r2SCAN meta-GGA gives substitutional arsenic on the phosphorus site in TlInP₂S₇ [C2] (substituted fraction x = 1/6) a calculated largest gap near EF of 2.101 eV and a calculated occupied-unoccupied gap of 2.101 eV.
HSE06 hybrid DFT gives C substituting for N (next to 1 Ge and 3 Si) in GeSi2N4 [Imma] (1 in 16) a calculated largest gap near EF of 1.515 eV, a calculated occupied-unoccupied gap of 0.000 eV, a total magnetic moment per cell of 1 μB and a largest single-site spin moment (m_max) of 0.321 μB.
DFT (PBEsol) predicts that LiAgF₂ [I4̄2d] has a calculated largest gap near EF of 1.204 eV and a calculated occupied-unoccupied gap of 1.204 eV.
DFT (PBE) gives malayaite (CaSnSiO₅) a calculated largest gap near EF of 3.212 eV and a calculated occupied-unoccupied gap of 3.212 eV.
WC predicts that substitutional vanadium on the titanium site in HfTiO₄ (hafnium titanate) [I4̄m2] (substituted fraction x = 1/5) has a calculated largest gap near EF of 1.409 eV and a calculated occupied-unoccupied gap of 0.044 eV. In experiments on HfTiO4 (orthorhombic, Pbcn), the optical gap is 3.42 eV (film, annealed, indirect allowed transition, XPS Hf:Ti 0.38:0.62, optical absorption).
revTPSS gives a neutral oxygen vacancy (next to 3 Ga and 1 Zn) in Zn₂InGa₃O₈ [R3̄m] (28 atoms per supercell) a calculated largest gap near EF of 0.300 eV and a calculated occupied-unoccupied gap of 0.253 eV.
HSE06@PBE predicts that substitutional bismuth on the germanium site in GeSiN₂O [Cm] (16.7% Bi-doped) has a calculated largest gap near EF of 2.369 eV, a calculated occupied-unoccupied gap of 1.115 eV, a total magnetic moment per cell of 1 μB and a largest single-site spin moment (m_max) of 0.193 μB.
r2SCAN meta-GGA gives substitutional sulfur on the selenium site in chalcopyrite silver gallium selenide (substituted fraction x = 1/16) a calculated largest gap near EF of 0.643 eV and a calculated occupied-unoccupied gap of 0.643 eV. When undoped AgGaSe2 (I-42d) is measured, the band gap is 1.8 eV (powder, optical band gap).